Simulation summary

1. tetragonal PbTiO3 in P4mm, -0.8% uniaxial strain along [110]: PBEsol (remark: without LO-TO splitting) highest Γ-point phonon frequency 671 cm^-1; vs experiment: unstrained PbTiO3 (tetragonal perovskite, P4mm): highest zone-centre phonon = 626.8 cm⁻¹ (ceramic, 300 K, unpolarised Raman)
2. Ni2CoB3 in C2/m: r²SCAN minimum first-shell coordination distance d_min of B 1.776 angstrom, maximum distance from B to its first-shell neighbors 1.811 angstrom
3. FeCd2AgTe4 in Cm: SevenNet-l3i5 (machine-learned potential) frequency of the lowest Γ-point optical mode (negative values denote imaginary frequencies) 17.91 cm^-1
4. ZnSiN2 in R3m: PET-OMAD-S (machine-learned potential) (remark: without LO-TO splitting) highest Γ-point phonon frequency 1005 cm^-1
5. W2Ta in Fmmm: EAM (force field) (remark: without LO-TO splitting) highest Γ-point phonon frequency 200 cm^-1
6. MgZn5O6 in P3m1, -1% biaxial strain in the (0001) plane: PET-OMAD-S (machine-learned potential) energy relative to the unstrained structure 1.680 meV/atom, mean in-plane stress σ_∥ (positive = tensile) -2.235 GPa
7. ordered Sn0.5Ge0.25Si0.25 in Pmm2: PBEsol lattice parameter along the a axis 4.224 angstrom, unit-cell parameter b 4.288 angstrom, c 6.096 angstrom, ρ 5.085 g cm⁻³, average nearest-neighbor distance ⟨d_NN⟩ 2.549 angstrom
8. Al5Cu in R-3c: PBE volume 16 Å³/atom
9. stannic sulfide in Fd-3m: PBEsol ρ 4.391 g cm⁻³, average nearest-neighbor distance ⟨d_NN⟩ 2.570 angstrom, lattice parameter along the a axis 10.34 angstrom, ⟨d⟩ from the Sn site to its 6 NNs 2.570 angstrom; vs experiment: SnS2 (P-3m1): density = 4.5 g/cm³ (288 to 298 K)
10. CdI2-type magnesium diiodide, (0001) plane strained biaxially by +2.4%: PBE+D3(BJ) frequency of the lowest Γ-point optical mode (negative values denote imaginary frequencies) 65.47 cm^-1
11. MoNbS2Se2 in P3m1, (0001) plane strained biaxially by -1.6%: PBE+D3(BJ) volume 19 Å³/atom
12. ordered Si0.5Ge0.5 in Ama2, -2% uniaxial strain parallel to [010]: PBEsol volume 21 Å³/atom
13. chromium sesquioxide in R-3c, -2.25% uniaxial strain parallel to [0001]: rigid-ion Morse (force field) volume 10 Å³/atom; vs experiment: unstrained Cr2O3 (R-3c): volume = 9.64 Å³/atom (298 K, diffraction)
14. yttrium orthoniobate in P2/c, (010) plane strained biaxially by -1%: PBEsol maximum distance from Y to its first-shell neighbors 2.438 angstrom, ε_⊥ (normal to the (010) plane) 0.959 %
15. KLiTa2O6 in R3m: PBE (remark: without LO-TO splitting) highest Γ-point phonon frequency 920 cm^-1
16. B11 ZrAg in P4/nmm: PET-OMAD-S (machine-learned potential) frequency of the lowest Γ-point optical mode (negative values denote imaginary frequencies) 127.2 cm^-1
17. CrVBeO4 in P2_1/c: r²SCAN maximum local spin moment 2.880 μ_B
18. cesium hexachlororhenate(IV) in Fm-3m: PBEsol enthalpy of formation -1.4 eV/atom
19. MgGeNP in P3m1, +2% uniaxial strain parallel to [11-20]: PBEsol average lateral strain -0.441 %
20. Pb2FeTaO6 in P4/mmm, +2.4% biaxial strain in the (001) plane: HSE06 (remark: not the ground state) maximum local spin moment 4.018 μ_B; vs experiment: unstrained Pb2FeTaO6 (alloy, R3m): ordered moment = 3.08 μB (for Fe, 10 K, neutron powder diffraction)
21. ordered Mg1.5Cd0.5NI in Cmm2, +0.8% uniaxial strain parallel to [010]: PET-OMat-S (machine-learned potential) volume 23 Å³/atom
22. β-bismuth(I) iodide in C2/m, +1% equibiaxial strain in (100), other strain components zero: optB88-vdW energy relative to the unstrained structure 1.189 meV/atom, mean in-plane stress σ_∥ (positive = tensile) 0.431 GPa
23. NbFeAs2Cl2 in P-6m2, ferromagnetic (0001) planes stacked antiferromagnetically: PBEsol (remark: doubtful: it includes the strain energy of another functional's geometry) ΔE relative to the FM-initialized calculation -16.98 meV per Fe atom
24. alpha-plumbous oxide in P4/nmm: HSE06@PBE calculated smallest valence-to-conduction band gap at the same k-point 3.237 eV; vs experiment: smallest direct gap = 2.84 eV (300 K, optical absorption)